DFT results

crystal & space group & method & result & expt. \\
\hline
TcHgO4F & C2/m & r2SCAN+rVV10 shifted to the HSE06 gap & static refractive index n(0) 1.98; high-frequency dielectric constant 3.92; real part of the complex refractive index at 589 nm 2.05; long-wavelength Δn 0.061; Δn at 589 nm 0.070; reciprocal dispersive power 19 & - \\
potassium calcium mercury fluoride (K3Ca2HgF9) & P-3m1 & r2SCAN shifted to the HSE06 gap & static refractive index n(0) 1.44; high-frequency dielectric constant 2.08; real part of the complex refractive index at 589 nm 1.45; long-wavelength Δn 0.001; Δn at 589 nm 0.001; reciprocal dispersive power 73 & - \\
rubidium cerium tin bromide (RbCeSn2Br8) & P-1 & r2SCAN+U shifted to the HSE06 gap & static refractive index n(0) 1.84; high-frequency dielectric constant 3.39; real part of the complex refractive index at 589 nm 1.89; long-wavelength Δn 0.072; Δn at 589 nm 0.084; reciprocal dispersive power 25 & - \\
sodium lanthanum titanium oxide (NaLaTi2O6) & R3 & r2SCAN shifted to the HSE06 gap & static refractive index n(0) 2.24; high-frequency dielectric constant 5.02; real part of the complex refractive index at 589 nm 2.32; long-wavelength Δn 0.045; Δn at 589 nm 0.049; reciprocal dispersive power 20 & - \\
lanthanum gallium tantalum oxide (La6Ga11TaO28) & C2 & r2SCAN shifted to the HSE06 gap & static refractive index n(0) 1.91; high-frequency dielectric constant 3.64; real part of the complex refractive index at 589 nm 1.94; long-wavelength Δn 0.023; Δn at 589 nm 0.024; reciprocal dispersive power 42 & La3Ga5.5Ta0.5O14 (alloy, P321): size of the birefringence = 0.0295 (at 589.3 nm, optically positive, prism goniometry) \\
Sr2Ag(PO4)2 & C2/m & r2SCAN shifted to the HSE06 gap & static refractive index n(0) 1.83; high-frequency dielectric constant 3.33; real part of the complex refractive index at 589 nm 2.21; long-wavelength Δn 0.385; Δn at 589 nm 1.207; direct optical absorption onset E_onset at 1 μm⁻¹ 2.32 eV & - \\
silver nickel gold fluoride (AgNiAuF6) & P-31c & r2SCAN+U shifted to the HSE06 gap & static refractive index n(0) 2.24; high-frequency dielectric constant 5.02; real part of the complex refractive index at 589 nm 0.59; long-wavelength Δn 0.015; Δn at 589 nm 0.702; direct optical absorption onset E_onset at 1 μm⁻¹ 1.61 eV & - \\
magnesium manganese gallium oxide (MgMnGa2O6) & R3 & r2SCAN+U shifted to the HSE06 gap & static refractive index n(0) 2.10; high-frequency dielectric constant 4.41; real part of the complex refractive index at 589 nm 2.17; long-wavelength Δn 0.020; Δn at 589 nm 0.022; reciprocal dispersive power 21 & - \\
lanthanum chromium selenide (LaCrSe3) & Pnma & r2SCAN shifted to the HSE06 gap & static refractive index n(0) 3.33; high-frequency dielectric constant 11.1; real part of the complex refractive index at 589 nm 3.69; long-wavelength Δn 0.255; Δn at 589 nm 0.236; direct optical absorption onset E_onset at 1 μm⁻¹ 1.30 eV & - \\
silver gold indium bromide (Ag2AuInBr6) & R3 & r2SCAN+rVV10 shifted to the HSE06 gap & static refractive index n(0) 2.17; high-frequency dielectric constant 4.73; real part of the complex refractive index at 589 nm 2.30; long-wavelength Δn 0.127; Δn at 589 nm 0.186; direct optical absorption onset E_onset at 1 μm⁻¹ 2.39 eV & - \\
AgPH2Se4 & P1 & r2SCAN shifted to the HSE06 gap & static refractive index n(0) 2.38; high-frequency dielectric constant 5.64; real part of the complex refractive index at 589 nm 2.60; long-wavelength Δn 0.189; Δn at 589 nm 0.258; direct optical absorption onset E_onset at 1 μm⁻¹ 2.65 eV & - \\
TbTeI & Pmmn & r2SCAN+rVV10 shifted to the HSE06 gap & static refractive index n(0) 2.50; high-frequency dielectric constant 6.23; real part of the complex refractive index at 589 nm 2.78; long-wavelength Δn 0.239; Δn at 589 nm 0.436; direct optical absorption onset E_onset at 1 μm⁻¹ 2.75 eV & - \\
C16H11ClN2OS2 & P-1 & r2SCAN+rVV10 shifted to the HSE06 gap & static refractive index n(0) 1.88; high-frequency dielectric constant 3.55; real part of the complex refractive index at 589 nm 1.97; long-wavelength Δn 0.442; Δn at 589 nm 0.550; reciprocal dispersive power 11 & - \\
AgCu(NH3)4(SCN)3 & C2/m & r2SCAN+rVV10 shifted to the HSE06 gap & static refractive index n(0) 1.81; high-frequency dielectric constant 3.26; real part of the complex refractive index at 589 nm 1.84; long-wavelength Δn 0.270; Δn at 589 nm 0.293; reciprocal dispersive power 31 & - \\
Ti2I3Cl & Pmn21 & r2SCAN+U+rVV10 shifted to the HSE06 gap & static refractive index n(0) 2.08; high-frequency dielectric constant 4.32; real part of the complex refractive index at 589 nm 2.17; long-wavelength Δn 0.091; Δn at 589 nm 0.147; direct optical absorption onset E_onset at 1 μm⁻¹ 2.65 eV & - \\
Cs6PoO6 & R-3 & r2SCAN shifted to the HSE06 gap & static refractive index n(0) 1.89; high-frequency dielectric constant 3.57; real part of the complex refractive index at 589 nm 1.96; long-wavelength Δn 0.009; Δn at 589 nm 0.012; direct optical absorption onset E_onset at 1 μm⁻¹ 3.13 eV & - \\
radium zinc arsenide (RaZn2As2) & I4/mmm & r2SCAN shifted to the HSE06 gap & static refractive index n(0) 3.31; high-frequency dielectric constant 11.0; real part of the complex refractive index at 589 nm 3.80; long-wavelength Δn 0.093; Δn at 589 nm 0.140; direct optical absorption onset E_onset at 1 μm⁻¹ 1.02 eV & - \\
Ca2SrPo3 & Immm & r2SCAN shifted to the HSE06 gap + SOC & static refractive index n(0) 2.70; high-frequency dielectric constant 7.31; real part of the complex refractive index at 589 nm 3.28; long-wavelength Δn 0.001; Δn at 589 nm 0.019; direct optical absorption onset E_onset at 1 μm⁻¹ 1.78 eV & - \\
bismuth aluminum selenide (BiAl2Se4) & P4/nnc & r2SCAN+rVV10 shifted to the HSE06 gap & static refractive index n(0) 2.72; high-frequency dielectric constant 7.42; real part of the complex refractive index at 589 nm 3.00; long-wavelength Δn 0.167; Δn at 589 nm 0.232; reciprocal dispersive power 7.3 & - \\
Ca2Ti6O11N2 & Cm & r2SCAN shifted to the HSE06 gap & static refractive index n(0) 2.30; high-frequency dielectric constant 5.30; real part of the complex refractive index at 589 nm 2.42; long-wavelength Δn 0.241; Δn at 589 nm 0.327; reciprocal dispersive power 13 & - \\
sodium technetium chloride (Na3TcCl7) & Cm & r2SCAN+rVV10 shifted to the HSE06 gap & static refractive index n(0) 1.76; high-frequency dielectric constant 3.10; real part of the complex refractive index at 589 nm 1.82; long-wavelength Δn 0.019; Δn at 589 nm 0.027; reciprocal dispersive power 14 & - \\
C12H15NO6 & P21 & r2SCAN+rVV10 shifted to the HSE06 gap & static refractive index n(0) 1.65; high-frequency dielectric constant 2.72; real part of the complex refractive index at 589 nm 1.68; long-wavelength Δn 0.211; Δn at 589 nm 0.242; reciprocal dispersive power 33 & - \\
NaYCo2F8 & Cmmm & r2SCAN+U shifted to the HSE06 gap & static refractive index n(0) 1.47; high-frequency dielectric constant 2.17; real part of the complex refractive index at 589 nm 1.48; long-wavelength Δn 0.032; Δn at 589 nm 0.034; reciprocal dispersive power 77 & - \\
barium strontium tin oxide (BaSrSnO4) & Cmcm & r2SCAN shifted to the HSE06 gap & static refractive index n(0) 1.90; high-frequency dielectric constant 3.62; real part of the complex refractive index at 589 nm 1.94; long-wavelength Δn 0.036; Δn at 589 nm 0.039; reciprocal dispersive power 38 & - \\